DFT results

DFT-PBEsol predicts that Al4Ge7Si2As3 (P-4m2) has a D_calc of 4.13 g/cm³ and a D(EF) of 0.11 per eV per atom.
r2SCAN+rVV10 gives double perovskite Ba2YBiO6 (Fm-3m) a magnetization M of 0.00 μ_B/atom.
DFT-r2SCAN predicts that CaYPt2 (#225) has a width of the hyperbolic energy window of 0.00 eV, a CIELAB chroma of 19, a CIELAB L* of 82, a CIELAB a* of 2, a b* color value (+ yellow, − blue) of 19 and a minimum principal-axis plasma energy ħω_p,min of 6.52 eV.
r2SCANh gives LiHCl2 (Pmn21) an E_f of -1.32 eV per atom.
LDA against the same mixture gives cubic calcium zirconium hexafluoride (#225) (compare: mixture) a LDA energy relative to the mixture of competing phases of 77 meV atom⁻¹.
DFT-r2SCAN gives B1 baria a theoretical minimum direct band gap of 2.38 eV. Experimentally, BaO (Fm-3m) has a smallest direct gap of 3.98 eV (NaCl type, single crystal, 2 K, direct gap at X point).
r2SCAN+rVV10 gives octalithium stannate (#148) a volume of 8.6 A^3/atom. In experiments on Li8SnO6 (R-3), the volume is 8.77 Å³/atom (diffraction).
r2SCAN+rVV10 predicts that Na2ZnBr4 (Pmn21) has a shear modulus of 7.9 GPa and an elastic modulus of 20.2 GPa.